B2 ScZn (Pm-3m): theory against experiment

Lattice constant a. Experiment gives 3.35 Å (diffraction). Calculations give 3.303 Å with PBEsol, 3.354 Å with PBE and 3.331 Å with r2SCAN.

Volume. Measurements give 18.80 Å³/atom (diffraction). Calculations give 18.79 Å³/atom with SevenNet-l3i5 (machine-learned potential), 18.21 Å³/atom with r2SCAN+D3(BJ)-ATM, 18.27 Å³/atom with r2SCAN+rVV10, 18.87 Å³/atom with HSE06, 18 Å³/atom with PBEsol, 17.33 Å³/atom with LDA+SOC, 17.34 Å³/atom with LDA+U, 18.87 Å³/atom with PET-OMat-S (machine-learned potential), 18.68 Å³/atom with MACE-MPA-0 (machine-learned potential), 17.23 Å³/atom with LDA, 18.46 Å³/atom with r2SCAN+SOC, 18.47 Å³/atom with r2SCAN, 18.82 Å³/atom with PBE and 18.75 Å³/atom with HISS.

Formation energy. In the lab it is -83 kJ/mol, or -0.4301 eV/atom (formation enthalpy, 298 K, high-temperature direct synthesis calorimetry). Calculations give -0.389 eV/atom with SevenNet-l3i5 (machine-learned potential), -0.381 eV/atom with PBE, -0.379 eV/atom with MACE-MPA-0 (machine-learned potential), -0.409 eV/atom with r2SCAN+rVV10, -0.385 eV/atom with PBEsol, -0.431 eV/atom with r2SCAN+D3(BJ)-ATM, -0.399 eV/atom with LDA+SOC, -0.425 eV/atom with r2SCAN+SOC, -0.4 eV/atom with the RPA on formation and cohesion (on PBEsol's orbitals), -0.407 eV/atom with r2SCAN and -0.376 eV/atom with RPA@r2SCAN.